DFT results

With r2SCAN, we obtain for Sc4P3Te (R-3m, No. 166) an average volume per atom of 20.3 Å3/atom. With r2SCAN, we obtain for LiNi6Si4 (P-6m2, No. 187) an average volume per atom of 11.9 Å3/atom. Calculations on Li32Ta31NbO64 (P-6m2, No. 187) with r2SCAN yield an average volume per atom of 9.5 Å3/atom. With r2SCAN, we obtain for Zr8C4O3 (R-3m) an average volume per atom of 13.5 Å3/atom. In the lab, Rb2NiO2 (I4/mmm) shows a volume of 22.82 Å³/atom (diffraction). With r2SCAN+U+rVV10, we obtain for Rb2NiO2 (I4/mmm, No. 139) an average volume per atom of 22.0 Å3/atom. Calculations on Sc2ZrN2 (Immm, No. 71) with r2SCAN yield an average volume per atom of 14.2 Å3/atom. Calculations on Sc2PtSn (Fm-3m, No. 225) with r2SCAN+rVV10 yield an average volume per atom of 19.8 Å3/atom. With r2SCAN, we obtain for Pt3Te8 (R-3, No. 148) an average volume per atom of 26.2 Å3/atom. Calculations on AgCd2AlTe4 (I-42m) with HSE06+D3 yield an average volume per atom of 31.3 Å3/atom. When SrGa2O4 (P21/c) is measured, the volume is 14.42 Å³/atom (diffraction). Calculations on strontium gallate (Pnma, No. 62) with r2SCAN yield an average volume per atom of 11.0 Å3/atom. With r2SCAN, we obtain for Sc3InS6 (R3, No. 146) an average volume per atom of 21.5 Å3/atom. With r2SCAN, we obtain for Ti6O7 (C2/m, No. 12) an average volume per atom of 10.7 Å3/atom. Calculations on Zn8In7GaP8S8 (R3m) with B3LYP yield an average volume per atom of 23.7 Å3/atom. Calculations on PbY2Te4 (C2/m, No. 12) with r2SCAN+rVV10 yield an average volume per atom of 35.4 Å3/atom. Experiment gives Li6Zr2O7 (C2/c) a volume of 10.46 Å³/atom (diffraction). Calculations on Li6Zr2O7 (C2/c, No. 15) with r2SCAN yield an average volume per atom of 10.4 Å3/atom. With r2SCAN, we obtain for CaTi2SnO6 (I4mm, No. 107) an average volume per atom of 12.8 Å3/atom.